First-principles data

Compound & Space group & Case & Method & Remark & Volume [Å³ per atom] & lab value \\
\hline
In5AsSb4 & No. 160 & +4.5% biaxial strain in the (0001) plane & optB88-vdW & - & 37.4 & - \\
UGeS & No. 129 & - & r2SCAN meta-GGA & doubtful & 21.2 & volume = 20.11 Å³/atom (diffraction) \\
FeMoS4Cl & No. 129 & - & rVV10 & - & 24.8 & - \\
Pb2Mg2SSe3 & P4mm & -1.5% biaxial strain in the (110) plane & DFT-LDA & - & 22.9 & - \\
NiAgCuAl intermetallic & No. 47 & - & EAM (force field) & doubtful: it relaxed to a cell whose proportions differ from the given one's by over 8% & 14.6 & - \\
Mn2FeSn & P4/mmm & - & DFT (PBEsol) & - & 13.3 & - \\
ZrSnSe2Te2 & No. 164 & +3% biaxial strain in the (0001) plane & rev-vdW-DF2 & - & 30.1 & - \\
VRu2TiN4 (vanadium ruthenium titanium nitride) & No. 156 & - & r2SCAN meta-GGA & - & 9.7 & - \\